Calculated properties

When monoclinic W3Se4STe (space group Cm) (at p = 2 GPa) is calculated with PET-MAD-S 1.6+D3(BJ) (machine-learned potential), the atomic volume is 20.0 Å³/atom.
When Sb3Te4 (space group P63/m) is calculated with DFT (r2SCAN), the atomic volume is 35.3 Å³/atom.
We ran DFT (PBEsol) on rhombohedral HgCd3STe3 (space group R3m) and found that its atomic volume is 25.1 Å³/atom.
When monoclinic V2Cu6S4TeSe3 (space group Cm) (+0.5% isotropic strain within the (001) plane) is calculated with DFT (PBEsol), the atomic volume is 20.5 Å³/atom.
When triclinic C10H2CuF12O4 (space group P-1) (at p = 3 GPa) is calculated with r2SCAN+D3(BJ)-ATM, the atomic volume is 9.9 Å³/atom. Measurements on C10H2CuF12O4 (P-1) at ambient pressure find a volume of 12.02 Å³/atom (100 K, diffraction).
We ran DFT (r2SCAN) on orthorhombic PtCu4Ag2 (space group Imm2) and found that its atomic volume is 13.8 Å³/atom.
We ran DFT (r2SCAN) on tetragonal Bi2AsSeCl (space group I-4m2) (at p = 0.5 GPa) and found that its atomic volume is 27.7 Å³/atom.
When tetragonal PbInPt (space group P4/nmm) is calculated with DFT (r2SCAN), the atomic volume is 23.8 Å³/atom.
We ran DFT (PBEsol) on MnFe2In (space group P4/mmm) and found that its atomic volume is 13.6 Å³/atom.
We ran r2SCAN+D3(BJ)-ATM+SOC on orthorhombic CO2 (space group Pbcn) (at p = 2 GPa) and found that its atomic volume is 12.4 Å³/atom. In experiments on CO2 (Pa-3) at ambient pressure, the volume is 14.82 Å³/atom (150 K, diffraction).
We ran MACE-MPA-0+D3(BJ) (machine-learned potential) on CH4N2Se (space group P4/nmm) (at 2 GPa) (remark: doubtful: it relaxed to a cell whose proportions differ from the given one's by over 8%) and found that its atomic volume is 11.0 Å³/atom.
When tetragonal Ga4Cu8Mn2TiHf (space group I4/mmm) is calculated with PET-OMat-S (machine-learned potential), the atomic volume is 13.8 Å³/atom.
When orthorhombic LaSr4Ba (space group Amm2) is calculated with PET-OMat-S (machine-learned potential), the atomic volume is 52.3 Å³/atom.
When chalcopyrite GaAgS2 (+1% uniaxial deformation along [100]) is calculated with DFT (PBEsol), the atomic volume is 21.0 Å³/atom. Experiment gives unstrained GaAgS2 (I-42d) a volume of 21.15 Å³/atom (diffraction).
When antiperovskite Co4N (at p = 4 GPa) is calculated with vdW-DF2, the atomic volume is 10.9 Å³/atom.
We ran DFT (r2SCAN) on B2 GeTe and found that its atomic volume is 24.6 Å³/atom. Experiment gives GeTe (Fm-3m) a volume of 27.16 Å³/atom (diffraction).